With SevenNet-0 (machine-learned potential), we obtain for RuIrAu2 (space group I-4m2) (remark: without LO-TO splitting) a highest zone-center phonon of 141 cm-1.
Calculations on scheelite-type YVO4 (space group I4_1/a) with DFT-r2SCAN (remark: without LO-TO splitting) yield a highest zone-center phonon of 847 cm-1. When it is measured, the highest zone-centre phonon is 828 cm⁻¹ (Raman scattering).
Calculations on Sr3GeO (space group Pm-3m) (on the lattice of Ca3GeO) with rev-vdW-DF2 (remark: without LO-TO splitting) yield a highest zone-center phonon of 421 cm-1.
Calculations on LaCu2BiO2Te2 (space group P4mm) with SevenNet-l3i5 (machine-learned potential) (remark: without LO-TO splitting) yield a highest zone-center phonon of 366 cm-1.
With DFT-PBEsol, we obtain for Zr2RuHg (space group P4/mmm) (in the Zr2RuZn lattice) (remark: without LO-TO splitting) a highest zone-center phonon of 241 cm-1.
With DFT-PBEsol, we obtain for ThCr2Si2-type SrCo2Si2 (space group I4/mmm) (+1% (001) biaxial strain, out-of-plane dimension fixed) (remark: without LO-TO splitting) a highest zone-center phonon of 387 cm-1.
Calculations on LuH2Br (space group R-3m) with optPBE-vdW (remark: without LO-TO splitting) yield a highest zone-center phonon of 1264 cm-1.
With MACE-MPA-0 (machine-learned potential), we obtain for Li2TlAsTe4 (space group I-42m) (remark: without LO-TO splitting) a highest zone-center phonon of 296 cm-1.
With DFT-PBEsol, we obtain for WMoPt2Al4 (space group Pmmm) (remark: without LO-TO splitting) a highest zone-center phonon of 370 cm-1.
Calculations on In6P5As (space group Pmm2) with DFT-PBEsol (remark: without LO-TO splitting) yield a highest zone-center phonon of 332 cm-1.
With DFT-r2SCAN, we obtain for BaSrZnMoO6 (space group F-43m) (remark: without LO-TO splitting) a highest zone-center phonon of 807 cm-1.
Calculations on SrCa2O3 (space group Immm) with DFT-r2SCAN (remark: without LO-TO splitting) yield a highest zone-center phonon of 539 cm-1.
Calculations on NbWSi2C4 (space group P3m1) with MACE-MPA-0 (machine-learned potential) (remark: without LO-TO splitting) yield a highest zone-center phonon of 706 cm-1.
With DFT-HSE06, we obtain for CdSiN2 (space group I-42d) ((001) plane strained biaxially by +1.2%) (remark: without LO-TO splitting) a highest zone-center phonon of 922 cm-1.
With PET-MAD-S 1.6 (machine-learned potential), we obtain for Na2AcYS4 (space group P2/m) (remark: without LO-TO splitting) a highest zone-center phonon of 284 cm-1.
Calculations on Ba3Sr (space group Cmmm) with DFT-r2SCAN (remark: without LO-TO splitting) yield a highest zone-center phonon of 81 cm-1.